{"compound": "CuCdZn2O4", "space_group": "#6", "method": "PBEsol", "mean distance from the Cu site to its 4 nearest neighbours [Å]": 1.945}
{"compound": "ordered Sn0.5Ge0.25Si0.25O2", "space_group": "#6", "system": "+1.5% biaxial strain in the (001) plane, other dimensions held", "method": "PBE", "mean electron mass [m_e]": 0.20}
{"compound": "Sb2STe2", "space_group": "#160", "method": "PBE+D3(BJ)", "volume [Å³/atom]": 28.4}
{"compound": "PbZnSSe", "space_group": "#156", "system": "-1.5% uniaxial strain along [0001]", "method": "HSE06@PBE", "computed band gap [eV]": 0.69}
{"compound": "PbMnCl6", "space_group": "#51", "method": "rVV10", "energy of formation [eV/atom]": -0.95}
{"compound": "ordered In0.5Ga0.25Al0.25Sb", "space_group": "#115", "method": "MACE-MPA-0 (machine-learned potential)", "volume [Å³/atom]": 32.8}
{"compound": "SrHF", "space_group": "F-43m", "system": "+1.5% biaxial strain in the (001) plane, other dimensions held", "method": "PBEsol", "energy relative to the unstrained cell [meV/atom]": 2.310, "mean in-plane stress, positive in tension [GPa]": 1.845}
{"compound": "gamma-GaSe", "space_group": "#160", "system": "+2% biaxial strain in the (0001) plane", "lab value": "unstrained GaSe (P63/mmc): volume = 24.24 Å³/atom (diffraction)", "method": "PBE+D3(BJ)", "volume [Å³/atom]": 25.2}